Computed values

With WC, we obtain for Pb₂HfTiO₆ in R3m a conduction-band effective mass of 1.18 mₑ.
Calculations on CuAlTe₂ in R-3m with rSCAN yield a DOS near E_F (about ±0.2 eV) of 0.403 states/eV per atom and an average band velocity magnitude at E_F of 5.362 10⁵ m/s.
With r²SCAN, we obtain for KAlF₄ in I-4m2 (using the KGaF₄ cell parameters) a conduction-band effective mass of 0.58 mₑ.
Calculations on NiFe in Pm-3m with RPBE yield a net magnetization of 1.79 μB/atom. When Fe0.5Ni0.5 (alloy, Fm-3m) is measured, the saturation moment per atom is 1.69 μB (experimental value quoted from Swartzendruber et al.).
Calculations on YBi₂ in Cmce with SevenNet-0 (machine-learned potential) yield an average volume per atom of 30.7 Å^3/atom.
Calculations on VCr3B3C in Amm2 with GGA-PBEsol yield an average volume per atom of 8.2 Å^3/atom.
Calculations on ordered Ge₀.₁₂₅Si₀.₈₇₅ in Pm with GGA-PBE yield a cell parameter a of 6.408 angstrom, a cell length b of 3.879 angstrom, a unit cell dimension c of 6.717 angstrom, a theoretical density of 2.678 g cm⁻³, an average distance from each atom to its closest neighbor of 2.372 angstrom and a lattice angle β of the conventional cell of 90.00 degrees.
Calculations on Bi2O2Se in I4/mmm (-0.8% uniaxial strain along [001]) with HSE06@PBE yield a calculated minimum direct band gap of 2.217 eV.